compound, symmetry, theory, volume [Å^3/atom], experiment
LiH2PO4, C2, r2SCAN+D4, 9.5, LiH2PO4 (Pna21): volume 10.29 Å³/atom (diffraction)
rhombohedral NaBa3CaB3N6, #166, HSE06, 16.7, -
rhombohedral InZr4N5, #166, r2SCAN, 13.6, -
monoclinic Sc2O3, #12, r2SCAN, 12.0, "Sc2O3 (Ia-3): volume 11.89 Å³/atom (296 K, diffraction)"
trigonal SrBe2WN4, #159, r2SCAN, 13.3, -
Ca4Ni3FeO8, R-3m, r2SCAN+U, 11.3, -
monoclinic Sc3RuBr4, #11, r2SCAN+rVV10, 25.1, -
YTh2GeSi4, Cmcm, HSE06, 20.8, -
trigonal Al7Cr3Te14, #147, r2SCAN+U+rVV10, 30.4, -
SrAgCuSiTe4, I-4, HSE06+D3, 27.6, -
rhombohedral BSe, #160, r2SCAN+rVV10, 16.3, -
tetragonal Nb3Cu, #129, r2SCAN, 16.6, -